Tersoff (force field) gives ordered Ge0.125Si0.875 in Amm2, No. 38 (P = 6 GPa) a lowest ω_opt(Γ) (< 0 if imaginary) of 134.7 1/cm.

When unstrained FeBiO3 (R3c) is measured, the volume is 12.40 Å³/atom (10 K, diffraction). rSCAN predicts that alpha-FeBiO3 (uniaxially strained by +3% along [0001]) (remark: not the ground state) has a V/N of 12.9 Å³ per atom.

LDA predicts that WNi in P4/mmm (-0.8% biaxial strain in the (001) plane) has an average DOS within approximately ±0.2 eV of the Fermi level of 0.898 states/eV per atom, an average electron speed at the Fermi level of 4.370 10⁵ m/s, an elastic strain energy of 1.454 meV per atom and a mean in-plane stress σ∥ (positive = tensile) of -1.916 GPa.

PBE predicts that Na2LiClBr2 in P3m1 (-2% biaxial strain in the (0001) plane) has an elastic strain energy of 2.802 meV per atom and a mean in-plane stress σ∥ (positive = tensile) of -0.922 GPa.

PBE predicts that alpha′-Ag3In in Pm-3m (+1.6% biaxial strain in the (111) plane) has a lowest ω_opt(Γ) (< 0 if imaginary) of 79.49 1/cm.

PET-OMat-S+D3(BJ) (machine-learned potential) gives HgMn3S3Se in Pm, No. 6 (remark: without LO-TO splitting) a highest Γ-point phonon frequency of 291 1/cm.

r²SCAN+rVV10 predicts that Sn2Pd4Si3 in Amm2, No. 38 (in the Pd4Ge2Si3 lattice) has a calculated E_gap of 0.00 eV.

LDA predicts that Ni3CoGeSi3 in Pm, No. 6 (biaxial ε∥ = +3%, (010) plane) has an average DOS within approximately ±0.2 eV of the Fermi level of 0.300 states/eV per atom, an elastic strain energy of 6.591 meV per atom and a mean in-plane stress σ∥ (positive = tensile) of 3.059 GPa.

In the lab, GeO2 (amorphous) shows a density of 3600 kg/m³. PBEsol predicts that β-quartz GeO2 has a density of 3.522 g/cm^3, an average nearest-neighbor distance ⟨dNN⟩ of 1.738 Å, a cell parameter a of 5.382 Å, a unit-cell edge length c of 5.899 Å and an average nearest-neighbor distance at the 4-coordinate Ge site of 1.738 Å.

PBE+D3(BJ) predicts that Cd2PI in R3m (-1.5% biaxial strain in the (0001) plane) has a lowest ω_opt(Γ) (< 0 if imaginary) of 38.51 1/cm.

PBEsol predicts that Ti2NiCoO6 in R3, No. 146 (uniaxially strained by +3.6% along [0001]) (remark: not the ground state) has a magnetic moment of 0.50 μB/atom.

SCAN predicts that Al8Co3Ru5 in Pmmm, No. 47 has a V/N of 12.4 Å³ per atom.